Compound & Symmetry & Case & Theory & Remark & Result & experiment \\
\hline
Sr₃Sc₂O₆ & I4/mmm & - & DFT-PBEsol & - & calculated Eg 2.60 eV & - \\
Mn₂Fe₃Ni₂ & I4mm & -1% biaxial strain in the (110) plane & MEAM (force field) & - & elastic strain energy 1.034 meV/atom; average in-plane normal stress (+ tensile, − compressive) -1.460 GPa & - \\
CdIn₂HfO₆ & P6̄m2 & - & DFT (r2SCAN) & - & V/N 13.9 Å³/atom & - \\
CuIn5 & P4/mmm & -4.5% biaxial strain in the (100) plane, other dimensions held & DFT (r2SCAN) & - & nearest-neighbor distance averaged over all atoms 2.914 angstrom; min. In–1NN distance 2.771 angstrom; maximum distance from In to its first-shell neighbors 3.278 angstrom & - \\
Mn₂NiMoO₆ & R3 & - & DFT (r2SCAN) & doubtful & a-axis length 5.046 angstrom; c 14.05 angstrom; calculated density 5.798 g cm⁻³; nearest-neighbor distance averaged over all atoms 1.962 angstrom; min. O–1NN distance 1.912 angstrom; maximum distance from O to its first-shell neighbors 2.191 angstrom & - \\
ordered NaLiMg₀.₅Zn₀.₅Te₂ & Cm & +3.6% uniaxial strain along [010], other dimensions held & DFT (r2SCAN) & - & hole conductivity effective mass (directional harmonic mean) 0.597 mₑ; elastic strain energy 5.677 meV/atom; applied uniaxial stress (σ > 0 for tension) 1.793 GPa & - \\
IrMn₃Ag₂ & Pm & -2% biaxial strain in the (001) plane & DFT-PBEsol & - & electronic DOS in a window of about ±0.2 eV centered on the Fermi energy 0.681 states/eV per atom; electron spin polarization in an energy window around EF -5.79 %; largest single-site spin moment (m_max) 3.612 μ_B; elastic strain energy 5.733 meV/atom; average in-plane normal stress (+ tensile, − compressive) -3.001 GPa & - \\
AgInSe₂ & P4₂/m & - & r2SCAN0 & - & calculated Eg 4.07 eV & AgInSe2 (I-42d): band gap 1.19 eV (optical transmission edge) \\
C₂H₈ClN₅O & P1̄ & - & HSE06+D3 & doubtful: two programs disagree under rVV10 & a-axis length 6.214 angstrom & - \\
YbB₁₂ & Fm3̄m & - & PET-OMat-S (machine-learned potential) & without LO-TO splitting & ω_max(Γ) 1057 1/cm & - \\
SrAg₃Al₂ & P6/mmm & -1.5% uniaxial strain along [0001] & AM05 & - & V/N 20.1 Å³/atom & - \\
HfOSe & P4/nmm & -2.25% biaxial strain in the (110) plane, other dimensions held & hybrid DFT (HSE06) & - & calculated min. direct gap 1.364 eV; elastic strain energy 18.85 meV/atom; average in-plane normal stress (+ tensile, − compressive) -9.735 GPa & - \\